[HSE06] CdMg₃O₄ (R-3m): calculated bandgap = 3.97 eV
[HSE06] monoclinic hafnium dioxide (P2₁/c), pressure: 4 GPa: calculated bandgap = 5.73 eV [experiment: HfO2 (monoclinic, P21/c) at ambient pressure: band gap = 5.8 eV]
[PBEsol] Rb2PtS2 (Immm): ΔHf = -0.96 eV per atom
[SOGGA] BeZn₃S₃Se (R3m): calculated Eg (direct) = 2.354 eV
[PET-MAD-S 1.6 (machine-learned potential)] GaAl4As4Sb (I-4m2): B0 = 63 GPa
[r2SCAN] Hg₆SSe₂Te₃ (P3m1), in the unit cell of Cd₆SSe₂Te₃: average nearest-neighbor distance ⟨dNN⟩ = 2.690 Å, ⟨d⟩ from the Hg site to its 4 NNs = 2.734 Å
[N12] brookite TiO2 (Pbca), +6.75% shear strain between [100] and [001]: calculated bandgap = 2.38 eV [experiment: unstrained TiO2 (brookite, Pbca): band gap = 3.2 eV]
[r2SCAN] TaTiSi₂ (Amm2): calculated bandgap = 0.00 eV
[PBEsol] AlB2 (P6/mmm) (remark: without LO-TO splitting): top zone-centre optical mode = 987 cm⁻¹ [experiment: highest zone-centre phonon = 980 cm⁻¹ (hexagonal AlB2-type, Raman scattering)]
[PBEsol] HfScCu (P4/nmm): calculated bandgap = 0.00 eV
[PBEsol] Rb₂KInI₄ (P2/m): volume = 44.9 Å³/atom
[PBEsol] Rb₂LuAgCl₆ (Fm-3m): wavenumber of the lowest-lying optical phonon at the Brillouin zone centre (negative if imaginary) = -48.13 cm⁻¹
[PBEsol] TaWRe₂P₄ (Fmm2) (remark: without LO-TO splitting): top zone-centre optical mode = 433 cm⁻¹
[HSE06] 8H-zinc(II) sulfide: calculated Eg (direct) = 3.401 eV [experiment: band gap = 3.83 eV (8H)]
[r2SCAN] MgAg₅ (P-62m): ρλ figure of merit for c-axis transport = 9.658 10⁻¹⁶ Ω m²
[LDA] HfNH (F-43m): calculated bandgap = 1.95 eV
[PBEsol] Nb₃Co (Pm-3n): bulk resistivity at room temperature = 37.0 uOhm cm
[LDA] InSiTe₃ (C2/m) (remark: without LO-TO splitting): top zone-centre optical mode = 480 cm⁻¹
[EAM (force field)] PtAg₃ (Pm-3m), +1% [111] uniaxial strain: volume = 16.0 Å³/atom
[r2SCAN] MoCuAl (P4/nmm): a-axis lattice constant = 3.139 Å, lattice parameter c = 8.542 Å, crystallographic density Dx = 7.359 g/cm3, average nearest-neighbor distance ⟨dNN⟩ = 2.573 Å, mean separation ⟨d⟩ between molybdenum and its 14 closest neighbors = 2.844 Å
[MACE-MPA-0+D3(BJ) (machine-learned potential)] 3R-WS2 (R3m) (remark: without LO-TO splitting): top zone-centre optical mode = 428 cm⁻¹ [experiment: WS2 (P63/mmc): highest zone-centre phonon = 438 cm⁻¹ (at 300 K, by infrared reflectance, on a pressed pellet)]
[r2SCAN+D3(BJ)-ATM] Na₂MgSnSe₄ (I-4), pressure: 2 GPa: calculated Eg (direct) = 2.121 eV
[PET-MAD-S 1.6 (machine-learned potential)] Cd₇Se₅Te₂ (R-3m): wavenumber of the lowest-lying optical phonon at the Brillouin zone centre (negative if imaginary) = 27.63 cm⁻¹
[PBEsol] Cs₂BaCaZnSe₄ (Cm), biaxially strained by +1% in the (010) plane: calculated Eg (direct) = 1.638 eV